C2 Hf1 Ta1 V1(11$\bar{2}$0) slab (space group No. 160), film 6.2 angstroms in thickness by r²SCAN+D3(BJ)-ATM => theoretical E$_{gap}$ 0.0 eV
Ti$_2$GaC MAX phase by BEEF-vdW => electronic density of states near the Fermi level (within about 0.4 eV) 0.389 states/eV per atom
rhombohedral BaTiO$_3$, Mo$_\text{Ti}$ defect, 1 of 7 replaced by LAK (remark: doubtful: it includes the strain energy of another functional's geometry) => substitution energy 4.4 eV
Al2 Nb2 Ti3(0001) slab (space group No. 166), film 20.0 angstroms in thickness by r²SCAN => average nearest-neighbor distance 2.653 Å, slab thickness between the outermost nuclei 18.64 Å, minimum distance between any two atoms 2.543 Å
spinel MgGa$_2$O$_4$ (space group No. 227) by GGA-PBEsol => volume per atom 10 A^3/atom
Ca2 H1 N1 (space group No. 227) by r²SCAN => volume per atom 16 A^3/atom; vs experiment: volume 16.28 Å³/atom (293 K, diffraction)
Ta1 Ti1 W4(100) slab (space group No. 65), film 6.7 angstroms in thickness by GGA-PBEsol => WF 4.8 eV
Ga2S5 (space group I4/m) by HSE06 => volume per atom 21 A^3/atom
Co6 Fe1 Ga5 (space group No. 65) by PBEsol+DMFT => theoretical E$_{gap}$ 0.0 eV
N2 O1 Ta1 Y1(010) slab (space group No. 26), film 12.2 angstroms in thickness by HSE06 => theoretical smallest valence-to-conduction band gap at the same k-point 3.436 eV; vs experiment: bulk N2 O1 Ta1 Y1 (alloy, Pnma): band gap 2.1 eV (diffuse reflectance)
Au1 Pd1 (space group No. 166), Ag$_\text{Au}$ defect, 1 of 16 replaced by r²SCAN => unit-cell parameter a 2.852 Å, cell parameter along the c axis 13.82 Å, average distance from the impurity site to the 12 nearest atoms 2.837 Å, change in average atomic volume -0.087 %
Pt3 Si3 Ti2 Zr1 (space group No. 156) by TM => m$_e$* 0.52 m₀
In1 O1 Sc1(10$\bar{1}$1) slab (space group No. 166), film 11.8 angstroms in thickness by HSE06 (remark: doubtful: it includes the strain energy of another functional's geometry) => E$_{surf}$ 0.8 J/m2
Ti3Ru (space group Cmcm) by SevenNet-0 (machine-learned potential) => bulk modulus K 131 GPa
Rb2Li2SiO4 (space group P-1) by MS-PBEl (remark: doubtful: it includes the strain energy of another functional's geometry) => E$_{form}$ -2.2 eV per atom
Mo1 V2, (110)-oriented film, with a thickness of about 11 Å by GGA-PBEsol => unit-cell parameter a 4.259 Å, b-axis length 9.026 Å, average nearest-neighbor distance 2.537 Å, thickness excluding van der Waals radii 8.525 Å